Simulation summary

Cu2Sb in P4/nmm, Fe substituting for Cu (12-fold site), 1 in 16 | DFT (PBEsol) | electronic density of states near the Fermi level (within about 0.4 eV): 0.368 states/eV per atom | spin polarization near the Fermi level: -14.79 % | largest on-site spin moment: 1.866 μB
SnGeSi in #156 | DFT-LDA | electronic density of states near the Fermi level (within about 0.4 eV): 0.049 states/eV per atom
ordered Sn0.5Ge0.5Se2 in #164 | PBE+D3(BJ) | electronic density of states near the Fermi level (within about 0.4 eV): 0.241 states/eV per atom
Hf2CSn MAX phase, neutral oxygen interstitial (O_i), 32-atom host supercell | DFT (PBE) | electronic density of states near the Fermi level (within about 0.4 eV): 0.351 states/eV per atom
hcp Ti | DFT (PBE) | electronic density of states near the Fermi level (within about 0.4 eV): 1.258 states/eV per atom | isotropically averaged Drude plasma energy: 3.823 eV | Drude ħω_p (ab-plane component): 3.791 eV | Drude plasma frequency for light polarized along c: 3.887 eV | mean ρ0 × λ over crystal directions: 11.71 10⁻¹⁶ Ω m² | ρλ perpendicular to the c-axis: 12.67 10⁻¹⁶ Ω m² [measured: plasma energy 2.52 eV (Drude fit by eye to infrared optical constants)]
Nb2CN in P-3m1, neutral B interstitial, 48-atom cell | SCAN | electronic density of states near the Fermi level (within about 0.4 eV): 0.339 states/eV per atom
Ta2VSi3C6 in #156, nitrogen atom occupying a carbon lattice site (N_C) (next to 3 Si and 1 V), N doping level: 16.7% | AM05 | electronic density of states near the Fermi level (within about 0.4 eV): 0.422 states/eV per atom | spin polarization near the Fermi level: 12.98 % | total spin moment per cell: 0.438 μB | largest on-site spin moment: 0.338 μB
Mo3B2 in #127 | r2SCAN meta-GGA | electronic density of states near the Fermi level (within about 0.4 eV): 0.494 states/eV per atom